According to G0W0 with the Bethe-Salpeter equation (from r2SCAN), TaNaN2 (R-3m, rhombohedral) (remark: estimated for the indirect exciton, with the direct one at 2.75 eV) has a calculated optical bandgap at the G0W0/BSE level of 2.11 eV.
According to G0W0 with the Wannier-Mott model (from r2SCAN), Al2InN3 (Cmc21, orthorhombic) (remark: with the binding by the Wannier-Mott model) has a calculated optical bandgap at the G0W0/BSE level of 3.81 eV and a lowest G₀W₀-BSE excitation energy at Q = 0 of 3.81 eV.
At the G0W0 with the Bethe-Salpeter equation (from r2SCAN) level, wolframite-type NbScO4 (P2/c, monoclinic) shows a calculated optical bandgap at the G0W0/BSE level of 4.68 eV, a lowest G₀W₀-BSE excitation energy at Q = 0 of 4.72 eV and a calculated excitonic binding energy entering the optical bandgap of 0.80 eV. Experimentally, it has an optical gap of 4.8 eV (from a fit with excitons, not a Tauc plot, at room temperature, by diffuse reflectance, on a powder).
At the G0W0 with the Wannier-Mott model (from r2SCAN) level, In2Te2Se (Cc, monoclinic) (remark: with the binding by the Wannier-Mott model) shows a calculated optical bandgap at the G0W0/BSE level of 1.89 eV and a lowest G₀W₀-BSE excitation energy at Q = 0 of 1.89 eV.
According to G0W0 with the Bethe-Salpeter equation (from r2SCAN), Tl4Si5O12 (C2/c) has a calculated optical bandgap at the G0W0/BSE level of 4.68 eV, a lowest G₀W₀-BSE excitation energy at Q = 0 of 4.68 eV and a calculated excitonic binding energy entering the optical bandgap of 0.73 eV.
At the G0W0 with the Bethe-Salpeter equation (from r2SCAN) level, magnetoplumbite-type Ga12BaO19 shows a calculated optical bandgap at the G0W0/BSE level of 4.70 eV, a lowest G₀W₀-BSE excitation energy at Q = 0 of 4.70 eV and a S1 exciton binding energy on the G₀W₀ band structure of 0.221 eV.
According to G0W0 with the Bethe-Salpeter equation (from r2SCAN), TlSbO3 (R-3, rhombohedral) (remark: estimated for the indirect exciton, with the direct one at 3.89 eV) has a calculated optical bandgap at the G0W0/BSE level of 3.60 eV.
According to G0W0 with the Wannier-Mott model (from r2SCAN), Hg3MgS4 (P-43m, cubic) (remark: with the binding by the Wannier-Mott model) has a calculated optical bandgap at the G0W0/BSE level of 1.42 eV and a lowest G₀W₀-BSE excitation energy at Q = 0 of 1.42 eV.
According to G0W0 with the Wannier-Mott model (from r2SCAN), ZnHg2S3 (Cmc21, orthorhombic) (remark: with the binding by the Wannier-Mott model) has a calculated optical bandgap at the G0W0/BSE level of 1.26 eV and a lowest G₀W₀-BSE excitation energy at Q = 0 of 1.26 eV.
According to G0W0 with the Wannier-Mott model (from r2SCAN), Sc2GeTe4 (P2/m, monoclinic) (remark: with the binding by the Wannier-Mott model) has a calculated optical bandgap at the G0W0/BSE level of 1.26 eV and a lowest G₀W₀-BSE excitation energy at Q = 0 of 1.26 eV.
At the G0W0 with the Wannier-Mott model (from r2SCAN) level, Zn2PN3 (Cmc21, orthorhombic) (remark: estimated for the indirect exciton, with the direct one at 5.10 eV, and with the binding by the Wannier-Mott model) shows a calculated optical bandgap at the G0W0/BSE level of 4.28 eV. Experiment gives Zn2PN3 (Cmc21) a band gap of 4.2 eV (powder, N K-edge X-ray emission and absorption spectroscopy).
At the G0W0 with the Bethe-Salpeter equation (from r2SCAN) level, ecandrewsite (TiZnO3) shows a calculated optical bandgap at the G0W0/BSE level of 4.61 eV, a lowest G₀W₀-BSE excitation energy at Q = 0 of 4.63 eV and a calculated excitonic binding energy entering the optical bandgap of 0.51 eV. Measurements on it find a band gap of 3.1 eV.
According to G0W0 with the Wannier-Mott model (from r2SCAN), CuBS2 (I-42d) (remark: with the binding by the Wannier-Mott model) has a calculated optical bandgap at the G0W0/BSE level of 2.50 eV and a lowest G₀W₀-BSE excitation energy at Q = 0 of 2.50 eV. Experimentally, it has an optical gap of 3.61 eV (at an unstated temperature, by diffuse reflectance, on a powder).
According to G0W0 with the Wannier-Mott model (from r2SCAN), LN-type SnZnO3 (remark: with the binding by the Wannier-Mott model) has a calculated optical bandgap at the G0W0/BSE level of 3.42 eV and a lowest G₀W₀-BSE excitation energy at Q = 0 of 3.42 eV. When SnZnO3 (R3c) is measured, the band gap is 3.4 eV.
According to G0W0 with the Bethe-Salpeter equation (from r2SCAN), BaZrTeO6 (P-31c) has a calculated optical bandgap at the G0W0/BSE level of 4.60 eV, a lowest G₀W₀-BSE excitation energy at Q = 0 of 4.60 eV and a calculated excitonic binding energy entering the optical bandgap of 0.87 eV.
According to G0W0 with the Bethe-Salpeter equation (from r2SCAN), SrHf(BO3)2 (R-3) (remark: estimated for the indirect exciton, with the direct one at 7.04 eV) has a calculated optical bandgap at the G0W0/BSE level of 6.92 eV.
According to G0W0 with the Bethe-Salpeter equation (from r2SCAN), Al2BeSiN4 (Pmn21, orthorhombic) has a calculated optical bandgap at the G0W0/BSE level of 6.84 eV, a lowest G₀W₀-BSE excitation energy at Q = 0 of 6.86 eV and a calculated excitonic binding energy entering the optical bandgap of 0.40 eV.
At the G0W0 with the Wannier-Mott model (from r2SCAN) level, pyrite-type ZnSe2 (Pa-3) (remark: estimated for the indirect exciton, with the direct one at 2.02 eV, and with the binding by the Wannier-Mott model) shows a calculated optical bandgap at the G0W0/BSE level of 1.70 eV.
According to G0W0 with the Bethe-Salpeter equation (from r2SCAN), N2S3O (Cc, monoclinic) has a calculated optical bandgap at the G0W0/BSE level of 2.53 eV, a lowest G₀W₀-BSE excitation energy at Q = 0 of 2.60 eV and a calculated excitonic binding energy entering the optical bandgap of 1.72 eV.
According to G0W0 with the Bethe-Salpeter equation (from r2SCAN), double perovskite Ca3TeO6 (remark: estimated for the indirect exciton, with the direct one at 5.39 eV) has a calculated optical bandgap at the G0W0/BSE level of 5.07 eV.
According to G0W0 with the Bethe-Salpeter equation (from r2SCAN), CsNbSBr4 (C2) (remark: estimated for the indirect exciton, with the direct one at 2.36 eV) has a calculated optical bandgap at the G0W0/BSE level of 2.29 eV.
At the G0W0 with the Bethe-Salpeter equation (from r2SCAN) level, TeO3 (R-3c) shows a calculated optical bandgap at the G0W0/BSE level of 3.17 eV, a lowest G₀W₀-BSE excitation energy at Q = 0 of 3.20 eV and a calculated excitonic binding energy entering the optical bandgap of 0.30 eV. Experimentally, TeO3 (R-3c) has a band gap of 3.25 eV (VF3-type rhombohedral (phase I, beta-TeO3), powder).
According to G0W0 with the Bethe-Salpeter equation (from r2SCAN), Na2TeO4 (P21/c, monoclinic) has a calculated optical bandgap at the G0W0/BSE level of 4.01 eV, a lowest G₀W₀-BSE excitation energy at Q = 0 of 4.08 eV and a S1 exciton binding energy on the G₀W₀ band structure of 1.11 eV.
According to G0W0 with the Bethe-Salpeter equation (from r2SCAN), TlRbO2 (R-3m, rhombohedral) (remark: estimated for the indirect exciton, with the direct one at 2.03 eV) has a calculated optical bandgap at the G0W0/BSE level of 1.91 eV.
At the G0W0 with the Wannier-Mott model (from r2SCAN) level, KSi3As3 (Pbam, orthorhombic) (remark: with the binding by the Wannier-Mott model) shows a calculated optical bandgap at the G0W0/BSE level of 2.29 eV and a lowest G₀W₀-BSE excitation energy at Q = 0 of 2.33 eV.